{"formula": "ilmenite-type ZnSnO3", "xc": "HSE", "lattice parameter a [Å]": 5.293, "c [Å]": 14.12, "density [g cm⁻³]": 6.750, "mean distance to the closest neighbouring atom [Å]": 2.033, "minimum first-shell distance around O [Å]": 2.033, "longest O–neighbour distance in the first coordination sphere [Å]": 2.309, "lab value": "a = 5.284, c = 14.091 Å (powder, X-ray diffraction)"}
{"formula": "tetragonal SrGaInS4", "sg": "P4/nbm", "xc": "r²SCAN", "lattice parameter a [Å]": 7.488, "c [Å]": 6.206, "density [g cm⁻³]": 3.821, "mean distance to the closest neighbouring atom [Å]": 2.474}
{"formula": "Ca2MgO3", "sg": "Immm", "case": "at 1.5 GPa", "xc": "r²SCAN", "lattice parameter a [Å]": 3.225, "cell parameter along the b axis [Å]": 4.656, "c [Å]": 9.757, "density [g cm⁻³]": 3.456, "mean distance to the closest neighbouring atom [Å]": 2.235, "minimum first-shell distance around O [Å]": 2.186}
{"formula": "LiInTe2", "sg": "P-3m1", "xc": "HSE", "lattice parameter a [Å]": 4.231, "c [Å]": 6.942, "density [g cm⁻³]": 5.815, "mean distance to the closest neighbouring atom [Å]": 2.988, "minimum first-shell distance around Li [Å]": 3.013, "longest Li–neighbour distance in the first coordination sphere [Å]": 3.013, "lab value": "LiInTe2 (tetragonal, I-42d): density 4.87 g/cm³"}
{"formula": "tetragonal CsRbGeBr4", "sg": "I4mm", "case": "-1% (110) biaxial strain", "xc": "r²SCAN", "lattice parameter a [Å]": 5.479, "c [Å]": 17.50, "density [g cm⁻³]": 3.862, "mean distance to the closest neighbouring atom [Å]": 2.967, "minimum first-shell distance around Br [Å]": 2.713, "longest Br–neighbour distance in the first coordination sphere [Å]": 2.914}
{"formula": "Mg2ZnO3", "sg": "I4/mmm", "case": "-2.4% uniaxial strain along [110]", "xc": "r²SCAN", "lattice parameter a [Å]": 2.965, "c [Å]": 12.75, "density [g cm⁻³]": 4.802, "mean distance to the closest neighbouring atom [Å]": 2.063, "minimum first-shell distance around Zn [Å]": 2.063, "longest Zn–neighbour distance in the first coordination sphere [Å]": 2.149}
{"formula": "RhPdZnAl", "sg": "P4mm", "xc": "r²SCAN", "lattice parameter a [Å]": 3.021, "c [Å]": 5.957, "density [g cm⁻³]": 9.213, "mean distance to the closest neighbouring atom [Å]": 2.582, "minimum first-shell distance around Zn [Å]": 2.611, "longest Zn–neighbour distance in the first coordination sphere [Å]": 3.073}
{"formula": "tetragonal La3ZnN", "sg": "P4/mmm", "xc": "r²SCAN", "lattice parameter a [Å]": 3.846, "c [Å]": 8.284, "density [g cm⁻³]": 6.722, "mean distance to the closest neighbouring atom [Å]": 2.629}